Simulation summary

Compound; Symmetry; System; Theory; Remark; Result; measured
antimony telluride; Immm; -; GGA-PBEsol; -; density of states within about 0.2 eV of the Fermi energy 0.655 states/eV per atom; -
dhcp Co; P63/mmc; (0001) surface, 14.1 Å film; GGA-PBE; -; work function 4.9 eV; Co (hcp, P63/mmc): work function 5.1 eV ((0001) face, 300 K, photoemission)
Nb1 S2 Se2 Sn1; Pm; sheet, 1 monolayer; PBE+D3(BJ); -; work function 5.4 eV; -
AlB2-type titanium diboride; P6/mmm; (112̄0) surface plane, 9.1 Å slab; r²SCAN; -; density of states within about 0.2 eV of the Fermi energy 0.438 states/eV per atom; -
Ge1 Si4 Sn1; Cm; -; LDA; -; density of states within about 0.4 eV of the Fermi energy 0.044 states/eV per atom; -
molybdenum phosphide; P3m1; -; r²SCAN; -; density of states within about 0.4 eV of the Fermi energy 0.393 states/eV per atom; -
InSbTe3; R3m; neutral Sb interstitial, 35-atom cell, from the pure elements; optB88-vdW; doubtful: it includes the strain energy of another functional's geometry; defect formation energy 2.8 eV; -
In2PSb; P3m1; (11-20) surface, 4.4 Å film; HSE06+D3(BJ); -; calculated smallest valence-to-conduction band gap at the same k-point 2.285 eV; -
indium disilicate; C2/m; N dopant on an O site (site 2 of 3), N doping level: 4.76%; PBE+D3; -; "net magnetic moment of the simulation cell (spin only) 1 Bohr magnetons; largest atomic spin magnetic moment 0.745 Bohr magnetons"; -
L10 CoNi; -; (110) surface plane, 5.1 Å slab; LDA; -; work function 4.8 eV; -
Fe2 Mn1 Ni3; P2/m; (001) surface plane, 6.1 Å slab; GGA-PBEsol; -; magnetization M 1.8 μ_B/atom; -
tetragonal zirconia; -; (100) surface plane, 7.2 Å slab; PBE0@PBE; -; calculated energy band gap 6.1 eV; bulk ZrO2 (tetragonal, P42/nmc): band gap 5.8 eV